According to PBEsol, MnFePt2 (Pmmm) has a density of states within about 0.4 eV of the Fermi level of 0.685 states/eV per atom and a largest spin moment on one atom of 3.392 μB. According to PBE, trigonal HfZrNbN3 (P-3m1, #164) (biaxial ε∥ = +1.5%, (0001) plane) has a density of states within about 0.4 eV of the Fermi level of 0.351 states/eV per atom. According to PBEsol, an ultrathin sheet of boron arsenide (BAs) has a mean distance to the nearest neighbour of 1.947 Å, a height between the outermost atoms of 0.000 Å, a lattice constant a of 3.373 Å and a mean distance from the As site to its 3 nearest neighbours of 1.947 Å. According to EAM (force field), orthorhombic Fe2PtCo (Cmmm, #65) has a shear modulus (Hill average) of 43.92 GPa, a Young's modulus (Hill average) of 121.4 GPa, a Poisson's ratio (Hill average) of 0.382, a longitudinal speed of sound in a polycrystal of 4.245 km/s, a transverse speed of sound in a polycrystal of 1.857 km/s and an elastic Debye temperature of 273.3 K. According to rev-vdW-DF2, trigonal SnCd2Se2Te (P3m1, #156) has a density of 6.689 g/cm³, a mean distance to the nearest neighbour of 2.919 Å, a lattice constant a of 4.199 Å, a lattice constant c of 10.23 Å and a mean distance from the Cd site to its 6 nearest neighbours of 2.922 Å. At the PBE+D3(BJ) level, trigonal ordered Sn0.75Ge0.25Se2 (P-3m1, #164) shows an energy of formation of -0.30 eV/atom. According to GW (G0W0@PBEsol), orthorhombic CsHClF (Ima2, #46) has a calculated smallest direct gap of 8.191 eV. At the PBEsol level, cubic cobalt (Co) (Fm-3m, #225) shows an elastic Debye temperature of 546.4 K. In experiments on it, the Debye temperature is 410 K (cubic). At the PBE level, tetragonal ZrNi (P4/nmm, #129) (at 7.5 GPa) shows a density of states within about 0.2 eV of the Fermi level of 0.955 states/eV per atom. At the r2SCAN level, trigonal V3W4N7 (P3m1, #156) (+1.6% [0001] uniaxial strain) shows a mean transverse strain of -0.331 %. At the LDA level, tetragonal Fe3PtNi4 (P4/mmm, #123) shows a net moment of 1.35 μB/atom. According to r²SCAN+rVV10, trigonal BiNbS2Se2 (P3m1, #156) has a calculated band gap of 0.00 eV. According to PET-OMat-S (machine-learned potential), tetragonal Pb2FeNbO6 (P4/mmm, #123) (biaxial ε∥ = -0.75%, (100) plane) has an energy relative to the unstrained cell of 1.361 meV/atom and a mean in-plane stress, positive in tension of -2.233 GPa. According to r2SCAN, CdI2-type palladium ditelluride (biaxial ε∥ = +2%, (0001) plane) has a density of states within about 0.2 eV of the Fermi level of 0.487 states/eV per atom. At the PBE level, tetragonal Co2HfSi2 (I4/mmm, #139) shows a calculated band gap of 0.00 eV. At the PBE level, Ti3Fe4Al4 (Immm) shows a net moment of 0.01 μB/atom. At the PBEsol level, TiSiO4 (F-43m) (remark: doubtful: it includes the strain energy of another functional's geometry) shows an energy of formation of -2.87 eV/atom. At the MACE-MPA-0 (machine-learned potential) level, tetragonal niobium phosphide (NbP) (I4_1md, #109) (at 7.5 GPa) (remark: without LO-TO splitting) shows a top optical phonon of 308 cm-1. In the lab, NbP (non-centrosymmetric body-centred tetragonal (NbAs type), I41md) at ambient pressure shows a highest zone-centre phonon of 389.2 cm⁻¹ (single crystal, 300 K, polarized micro-Raman). At the r2SCAN level, In2AlGaSb3As (Cm) shows a mean electron mass of 0.04 m_e. According to PBEsol, Al4PSb3 (Pmm2) (+2% biaxial strain in the (001) plane, other dimensions held) has a mean distance to the nearest neighbour of 2.559 Å, a shortest distance from Sb to its first shell of neighbours of 2.674 Å and a longest distance from Sb to its first shell of neighbours of 2.737 Å. According to AM05, trigonal LaLuSc2O6 (P-3m1, #164) has a mean electron mass of 0.92 m_e. At the LDA level, monoclinic ordered Ge0.75Si0.25O2 (C2, #5) shows a hole mass (harmonic mean over directions) of 2.403 m_e. According to WC, cubic trizinc diantimonide (Zn3Sb2) (Pn-3m, #224) (at 4.5 GPa) has a volume of 23.0 Å³/atom. At the PBE+D3(BJ) level, Cd2PI (R3m) (-0.5% biaxial strain in the (0001) plane) shows a strain normal to the (0001) plane of 0.294 %. At the PBEsol level, β-caesium lead iodide (biaxial ε∥ = -1.5%, (001) plane) shows a strain normal to the (001) plane of 0.661 %. At the SevenNet-0+D3(BJ) (machine-learned potential) level, rhombohedral cadmium zirconate (CdZrO3) (R3c, #161) shows an energy of formation of -2.47 eV/atom. At the PBE level, orthorhombic Pb2HfSnO6 (Amm2, #38) shows an energy of formation of -1.94 eV/atom. At the PBEsol level, an ultrathin sheet of ReMoS4 shows an ionization energy of 4.73 eV. At the LDA (VWN) level, 2H-SnS2 (P-3m1) (-1% biaxial strain in the (0001) plane) shows a calculated smallest direct gap of 1.680 eV. Experiment gives unstrained SnS2 (CdI2 type (C6), P-3m1) a smallest direct gap of 2.88 eV (direct transition, optical absorption). According to PET-OMAD-S (machine-learned potential), trigonal TaW2Mo3N6 (P3m1, #156) has a shear modulus (Hill average) of 51.39 GPa, a Young's modulus (Hill average) of 144.5 GPa, an elastic constant C11 of 278.5 GPa, an elastic constant C12 of 183.3 GPa, an elastic constant C13 of 262.3 GPa and an elastic constant C33 of 561.4 GPa. At the r2SCAN level, orthorhombic ordered Ga1.5Al1.5N2As (Pmm2, #25) (+2% [010] uniaxial strain) shows a longest distance from As to its first shell of neighbours of 2.366 Å and a mean transverse strain of -0.591 %. According to r²SCAN+SOC, cubic TaRu2Ag (Fm-3m, #225) has a calculated band gap of 0.00 eV.